First-principles data

PBEsol gives Ti5In2Sb in I4/mmm an E_form of -0.3 eV atom⁻¹.

HSE06 predicts that HoFe3BC in P63/mmc has a DOS near EF (about ±0.4 eV) of 0.559 states/eV per atom, a spin polarisation in the vicinity of the Fermi level of -47.54 % and a largest atomic spin magnetic moment of 3.326 Bohr magnetons.

optB88-vdW gives the (001) facet of Ti2NbPd8 in C2/m (18.0 Å film) (remark: doubtful: it includes the strain energy of another functional's geometry) a surface energy of 2.0 J/m2.

DD-r2SCANH predicts that a Sr-on-Ba substitution in BaTeS3 in Pnma (1 in 8) has a calculated largest spacing between adjacent energy levels near the Fermi level of 3.149 eV and a calculated occupied-unoccupied gap of 3.149 eV.

HSE06 gives a (100)-oriented slab of AgCu7 (about 7 Å thick, with Ti for the outermost Ag) a DOS near EF (about ±0.2 eV) of 0.362 states/eV per atom.

HSE03 predicts that the (11-20) surface of Ru3RhPt2 in P3m1 (8.1 Å film) has a calculated band-gap energy of 0.0 eV.

MACE-MPA-0 (machine-learned potential) gives a neutral O vacancy defect (next to 2 Ge and 1 Si) in ordered Ge0.5Si0.5O2 in I41md (48-atom cell, from the pure elements) a formation energy of 5.0 eV.

r2SCAN gives a Mo-on-Si substitution in Cu2HgSiS4 in Pmn21 (1 in 4) a lattice parameter a of 7.656 angstrom, a lattice constant b of 6.479 angstrom, a cell parameter along the c axis of 6.292 angstrom, an average distance from the dopant site to its 4 nearest neighbors of 2.298 angstrom and a per-atom volume change ΔV/V0 of 1.535 %.

SOGGA gives an Au-on-Cd substitution (site 2 of 3) in ordered Mg0.125Cd0.875O in P3m1 (1 in 21) (remark: doubtful: the moment doesn't fit the electron count, so bands are partly filled on this k-mesh) a total spin magnetic moment of the cell of 0.763 Bohr magnetons and a largest atomic spin magnetic moment of 0.222 Bohr magnetons.

LDA gives the (100) facet of Cu8Ge in I4/mmm (7.6 Å film) (remark: doubtful: it includes the strain energy of another functional's geometry) a surface energy of 1.8 J/m2.

HSE06 gives a (001) film of EuVO4 (about 11 Å thick) a calculated band-gap energy of 2.8 eV.

PBEsol predicts that the (010) facet of MgSc5Se6 in C2/m (17.2 Å film) has a calculated band-gap energy of 0.0 eV.

r2SCAN+D3(BJ) gives In2Ga4Te3SSe2 in Cm an average distance between Te and its 3 nearest neighbours of 2.706 angstrom and an average distance between S and its 3 nearest neighbours of 2.468 angstrom.

MACE-MPA-0 (machine-learned potential) predicts that Zr8N2O3 in C2/m (remark: without LO-TO splitting) has a highest-frequency Γ mode without LO–TO splitting of 521 cm⁻¹.

Measurements on MgTa2O6 (P42/mnm) find a band gap of 4.28 eV (absorption edge in optical transmission). DD-RSH-CAM gives trirutile-type MgTa2O6 a calculated largest spacing between adjacent energy levels near the Fermi level of 5.612 eV and a calculated occupied-unoccupied gap of 5.612 eV.

LDA predicts that ScMnFe2C in P4/mmm has a DOS near EF (about ±0.4 eV) of 1.133 states/eV per atom and a largest atomic spin magnetic moment of 1.377 Bohr magnetons.

PBEsol predicts that the (100) facet of LaMn2GeSi in I4mm (4.0 Å film) has a surface energy of 1.8 J/m2.

HSE06+D3(BJ) predicts that P substituting for S (next to 1 Hf and 2 Zr) in HfZr3S4Se4 in P3 (1 in 12) has a calculated largest spacing between adjacent energy levels near the Fermi level of 1.133 eV and a calculated occupied-unoccupied gap of 0.000 eV.

SG4 predicts that Sb2Ge2O7 in C2/m has an electron band mass of 0.43 m_e.

PBEsol gives CuAgCdSiS2Te2 in C2 an average volume per atom of 24 A^3/atom.

LDA predicts that the (001) facet of monoclinic CsSnCl3 (7.7 Å film) (remark: doubtful: it includes the strain energy of another functional's geometry) has a surface energy of 0.1 J/m2.

PET-MAD-S 1.6 (machine-learned potential) gives the (110) surface of Ca5AuZn4 in P4/mmm (5.1 Å film) a surface energy of 0.7 J/m2.

HISS gives the (100) surface of YSc2N3 in P21/m (5.6 Å film) (remark: doubtful: it includes the strain energy of another functional's geometry) a surface energy of 3.2 J/m2.

r2SCAN predicts that Ru substituting for Mn (site 2 of 2) in MnP4 in Cc (1 in 8) has a lattice parameter a of 5.111 angstrom, a lattice constant b of 10.55 angstrom, a cell parameter along the c axis of 10.95 angstrom, an average distance from the dopant site to its 6 nearest neighbors of 2.351 angstrom and a per-atom volume change ΔV/V0 of 1.630 %.

HSE12s gives a Ga-on-Sn substitution in a sheet of ZrSnSe4 (16.7% Ga) a work function φ of 6.7 eV.

r2SCAN predicts that a Ti-on-Lu substitution in perovskite LaLuO3 (1 in 8) has a substitution energy E_sub of 1.8 eV.

HSE06 gives the (001) surface of CsLiCl2 in P4/nmm (9.4 Å film) an E_vac − E_VBM of 6.7 eV.

r2SCAN gives the (100) facet of NpPd2Ge2 in I4/mmm (6.2 Å film) a work function φ of 4.1 eV.

HSE06 gives a Sb-on-Se substitution (site 7 of 8) in Ta2WMoSe8 in P1 (1 in 16) (remark: doubtful: it includes the strain energy of another functional's geometry) a substitution energy E_sub of 2.2 eV.

Experiment gives SiSbTe3 (R-3) a band gap of 0.6 eV (powder, optical absorption edge). rev-vdW-DF2 gives SiSbTe3 in R-3 a calculated band-gap energy of 0.3 eV.

BEEF-vdW predicts that the (100) facet of ordered ZnS0.8Te0.2 in I-4 (17.4 Å film) has an E_vac − E_VBM of 5.9 eV.

r2SCAN gives a Ga-on-Sn substitution (site 3 of 3) in SrSn5Te6 in C2/m (1 in 15) (remark: doubtful) a substitution energy E_sub of 0.3 eV.